DFT results

1. Cr8Co6PdPt (P2/m): PBEsol density of states within about 0.4 eV of the Fermi energy 1.079 states/eV per atom, spin polarisation of the electronic states near the Fermi level 41.10 %, polycrystalline shear modulus in the Voigt-Reuss-Hill approximation 102.4 GPa, Young's modulus (Voigt–Reuss–Hill average) 265.9 GPa, maximum site-projected spin moment 2.116 Bohr magnetons, Poisson's ratio (Hill) 0.298
2. FeAg2CuO4 (P2/m): HSE06 (remark: doubtful) maximum site-projected spin moment 1.997 Bohr magnetons
3. RuFe2ZnC (P4/mmm), [001] axis strained uniaxially by +2.4%: WC density of states within about 0.2 eV of the Fermi energy 0.633 states/eV per atom, spin polarisation of the electronic states near the Fermi level -57.21 %, maximum site-projected spin moment 1.760 Bohr magnetons, strain energy 8.561 meV per atom, uniaxial tensile stress (negative in compression) 10.28 GPa
4. Tl2Te5 (C2/m): BLYP (remark: doubtful: it includes the strain energy of another functional's geometry) formation energy -0.05 eV/atom
5. Hf5ZrO3 (R3): r²SCAN theoretical VBM–CBM gap 0.00 eV
6. 1T-NbSe2 (P-3m1), +2.4% uniaxial strain along [1-100]: GFN1-xTB (tight binding) theoretical VBM–CBM gap 0.00 eV; vs observed: unstrained NbSe2 (P63/mmc): band gap 0 eV (a metal, no gap)
7. Na2AgCl (Cmcm): PBEsol average volume per atom 23.9 A^3/atom
8. AgCd2GaSe4 (Cm), +1% biaxial strain in the (010) plane: SevenNet-0+D3(BJ) (machine-learned potential) average volume per atom 26.9 A^3/atom
9. HgSnBi2 (Fm-3m), constrained to the CdSnBi2 lattice: PBEsol+D3 density of states within about 0.2 eV of the Fermi energy 0.662 states/eV per atom, average Fermi velocity 8.152 10⁵ m/s
10. Fe2CoAlC (P4/mmm): OFR2 net magnetic moment μ 0.40 μB per atom
11. ordered PbZnS1.5Te0.5 (Amm2): SG4 (remark: doubtful: the gap is so narrow that the bands may be inverted) electron band mass 0.38 m_e
12. Hf6InGaN (P3m1): PET-OMat-S (machine-learned potential) formation energy -0.56 eV/atom
13. ordered AlAs0.25Sb0.75 (I-42m): r²SCAN elastic stiffness coefficient c13 43.98 GPa, elastic stiffness coefficient c33 92.49 GPa, elastic stiffness coefficient c44 44.68 GPa, Poisson's ratio (Hill) 0.256, HV (empirical estimate) 5.293 GPa, longitudinal sound speed in the polycrystalline material 5.106 km/s
14. V3NbAl2N2 (P3m1): PET-MAD-S 1.6 (machine-learned potential) elastic stiffness coefficient c44 122.3 GPa, Poisson's ratio (Hill) 0.243, longitudinal sound speed in the polycrystalline material 7.245 km/s, transverse elastic wave velocity in the polycrystal 4.219 km/s, elastic-constant Debye temperature TD 605.4 K
15. Hf4Mn (Ibam): LDA (remark: doubtful: the smearing may have much effect on the result) net magnetic moment μ 0.00 μB per atom
16. C2H12N12O4 (C2/c), at a pressure of 4 GPa: HSE06+D3 lattice parameter a 19.85 Å, b-axis lattice constant 4.007 Å, lattice constant c 14.42 Å, ρ 1.836 g/cc, average nearest-neighbor distance 1.130 Å, shortest bond length from O to its first coordination sphere 0.987 Å; vs observed: C2H12N12O4 (C2/c): a = 20.62, b = 4.31, c = 15.051 Å (173 K, X-ray diffraction, on the paper's own axes)
17. Mg2AlSi2 (Immm), [010] axis strained uniaxially by +0.8%: r2SCAN+D3(BJ) density of states within about 0.2 eV of the Fermi energy 0.309 states/eV per atom, strain energy 0.729 meV per atom, uniaxial tensile stress (negative in compression) 1.545 GPa
18. PbSiO4 (F-43m), constrained to the SnSiO4 lattice: HSE06 wavenumber of the lowest-lying optical phonon at the Brillouin zone centre (negative if imaginary) -214.9 cm-1
19. Cs2InI5 (P4/mmm): HSE06 theoretical direct band gap 1.740 eV
20. Ge4P5N3 (R3): PET-OMat-S (machine-learned potential) formation energy 0.24 eV/atom
21. Al3Mo5 (Imm2): PET-OMAD-S (machine-learned potential) wavenumber of the lowest-lying optical phonon at the Brillouin zone centre (negative if imaginary) 35.61 cm-1
22. HfSi5N8 (I-4): r²SCAN average volume per atom 10.4 A^3/atom
23. NiAg3 (P6_3/mmc): EAM (force field) wavenumber of the lowest-lying optical phonon at the Brillouin zone centre (negative if imaginary) 55.39 cm-1
24. Zr4C2NO (Imma): SevenNet-l3i5 (machine-learned potential) compression modulus 224 GPa